HfZrO4 (space group Pc), (010) surface, 15.0 Å film
functional: HSE06@PBE
E_vac − E_VBM: 8.24 eV

monoclinic PdPt₃Ge₂Si₂ (space group Cc)
functional: PBE
crystal density: 11.54 g/cm3
mean NN distance: 2.477 Å
lattice parameter along the a axis: 7.252 Å
lattice parameter b: 11.63 Å
unit cell dimension c: 7.092 Å
β (conventional cell): 120.7 °

monoclinic Ge₂SSe (space group P2₁/m), atomically thin sheet, 2 layers thick
functional: LDA
EA: 3.79 eV

Sn3SiGe4 (space group P-43m)
functional: r²SCAN
bulk modulus B0: 60 GPa

orthorhombic HfTiNbN₃ (space group Imm2)
functional: MACE-MPA-0 (machine-learned potential)
remark: without LO-TO splitting
highest-frequency Γ mode without LO–TO splitting: 525 1/cm

rocksalt zirconium nitride(001) (space group Fm3̄m), film thickness 6.8 Å
functional: r²SCAN
mean NN distance: 2.230 Å
vertical distance between the film's topmost and bottommost nuclei: 4.744 Å
shortest interatomic contact: 2.159 Å

cubic gallium nitride
functional: r2SCAN+D4
longitudinal sound speed in the polycrystalline material: 7.519 km/s
polycrystalline shear wave velocity: 4.260 km/s
Debye temperature from elastic constants: 627.8 K
expt.: GaN (P63mc): longitudinal speed of sound 7.799 km/s (single crystal, average of measured single-crystal elastic constants), transverse speed of sound 4.44 km/s (from the single-crystal elastic constants), Debye temperature 600 K (298 K)

ε-Ti2N (space group P42/mnm), (100) surface, 9.9 Å film
functional: PBE
work function Φ: 3.29 eV

monoclinic Sn₂Ge₂SSe₃ (space group Pm), atomically thin sheet, 2 layers thick
functional: rev-vdW-DF2
effective mass of electrons: 0.25 m0

L11 NiCu(101̄0), film thickness 5.0 Å
functional: PW91
remark: doubtful
work function Φ: 4.64 eV

monoclinic In₆Sn(100) (space group C2/m), film thickness 11.2 Å
functional: r²SCAN
work function Φ: 4.02 eV

orthorhombic VCoSi (space group Pnma)
functional: PBEsol
N(E) within ~0.4 eV of EF: 0.741 states/eV per atom